Within DFT-r2SCAN, tetragonal Fe4CoPt3 (space group I4/mmm) (+1.2% biaxial strain in the (001) plane) is found to have a net magnetic moment of 1.92 μB/atom. Within DFT-PBEsol, monoclinic CuS (space group C2/c) is found to have a theoretical band gap of 0.00 eV. As measured, unstrained BaTe (Fm-3m) has a density of 5.13 g/cm³ (298 K). Within DFT-PBE, rock-salt BaTe (space group Fm-3m) (-1.2% uniaxial strain along [001]) is found to have a density of 4.985 g/cm³, a mean distance to the nearest neighbour of 3.502 Å, a shortest distance from Ba to its first shell of neighbours of 3.502 Å, a longest distance from Ba to its first shell of neighbours of 3.550 Å and a mean transverse strain of 0.146 %. Within optB88-vdW, PbSnCl6 (space group Pmma) is found to have a volume of 29.7 Å³/atom. Within PBE+D3(BJ), rhombohedral ScSb3Se4Te2 (space group R3m) (+2% uniaxial strain along [0001]) is found to have a lattice constant c of 58.48 Å, a density of 5.939 g/cm³, a mean distance to the nearest neighbour of 2.851 Å, a shortest distance from Sc to its first shell of neighbours of 2.667 Å and a longest distance from Sc to its first shell of neighbours of 2.844 Å. tetragonal HfZr2TiO8 (space group I-42m) (-1% biaxial strain in the (110) plane) was studied in DFT-PBEsol, where its lowest optical phonon at the zone centre (negative if imaginary) equals 88.30 cm⁻¹. trigonal TaVC (space group P3m1) was studied in RPBE, where its density of states within about 0.2 eV of the Fermi level equals 0.384 states/eV per atom and its mean Fermi velocity equals 2.548 10⁵ m/s. In experiments on unstrained BN (hexagonal, AA' stacking, P63/mmc), the highest zone-centre phonon is 1366 cm⁻¹ (Raman spectroscopy). wurtzite BN (-3% biaxial strain in the (10-10) plane) was studied in DFT-PBE (remark: without LO-TO splitting), where its highest zone-center phonon frequency equals 1158 cm-1. L10 NiFe (-1.5% uniaxial strain along [001]) was studied in EAM (force field) (remark: without LO-TO splitting), where its highest zone-center phonon frequency equals 526 cm-1. BiSbS3 (space group R3m) was studied in PBE+D3(BJ), where its density equals 5.780 g/cm³, its mean distance to the nearest neighbour equals 2.735 Å, its lattice constant a equals 3.946 Å, its lattice constant c equals 27.29 Å and its mean distance from the S site to its first shell of neighbours equals 2.808 Å. Within rev-vdW-DF2, trigonal Cd2Ga2O5 (space group P-3m1) (at 4 GPa) (remark: without LO-TO splitting) is found to have a highest zone-center phonon frequency of 521 cm-1. HfTeF2 (space group P4/mmm) (-1% biaxial strain in the (001) plane) was studied in TPSS, where its volume equals 23.2 Å³/atom.